First-principles data

| Compound | Space group | System | Theory | Remark | Result | measured |
|---|---|---|---|---|---|---|
| BeB2C2 | Pmmn | (100) facet | DFT-r2SCAN | - | E_surf 1.02 J/m² | - |
| Sr3Ni8B8 | P-1 | double counting: fixed, bands: pbesol, kelvin: 600 | PBEsol+DMFT at 600 K with a fixed double counting, paramagnetic | - | DMFT gap in the paramagnetic phase 0.0 eV; correlation-induced mass enhancement calculated with DMFT 1.17; DMFT Sommerfeld coefficient Cel/T per formula unit 17.1 mJ/(mol K²); maximum persistent local moment μ_loc (one Cartesian component, paramagnetic DMFT) 0.05 Bohr magnetons; highest DMFT-calculated instantaneous local moment along the quantization axis 1.05 Bohr magnetons | - |
| LiFe2Pd3Al6 | P4mm | - | DFT-r2SCAN | - | shear modulus 82 GPa; modulus of elasticity 205 GPa | - |
| Li3MgNiCrMo2O8 | C222 | - | r2SCAN+U | - | average volume per atom 9.5 Å3/atom | - |
| Ti3CrCo6Si2 | P3m1 | double counting: fixed, bands: pbesol, kelvin: 600 | PBEsol+DMFT at 600 K with a fixed double counting, paramagnetic | - | DMFT gap in the paramagnetic phase 0.0 eV; DMFT persistent local moment 3.16 Bohr magnetons; instantaneous local moment (DFT+DMFT) 3.5 Bohr magnetons | - |
| B3NO6 | P1 | - | DFT-r2SCAN | - | bulk modulus B0 6 GPa | - |
| TaFe2Rh | P4/mmm | - | DFT-r2SCAN | the magnetic order is undecided | magnetic moment 1.27 Bohr magnetons per atom | - |
| HfSi2N4 | C2/c | - | DFT-r2SCAN | - | theoretical density 6.23 g/cm³; formation energy with respect to competing phases 77 meV/atom; cohesive energy 6.38 eV per atom | - |
| cubic FeGe | - | - | DFT-r2SCAN | - | average volume per atom 13.2 Å3/atom | volume = 12.89 Å³/atom (diffraction) |
| HfNbMn4Al2 | P4/mmm | - | DFT-r2SCAN | - | formation enthalpy -0.22 eV per atom | - |
| LuCoC | P4/nmm | - | PBEsol+DMFT at 600 K with a fixed double counting, paramagnetic | - | DMFT gap in the paramagnetic phase 0.0 eV; correlation-induced mass enhancement calculated with DMFT 3.73; DMFT Sommerfeld coefficient Cel/T per formula unit 64.0 mJ/(mol K²); highest DMFT-calculated instantaneous local moment along the quantization axis 1.75 Bohr magnetons; maximum persistent local moment μ_loc (one Cartesian component, paramagnetic DMFT) 1.21 Bohr magnetons | - |
| Fe2P3O10Cl | Pc | - | DFT-r2SCAN | - | average volume per atom 15.1 Å3/atom | - |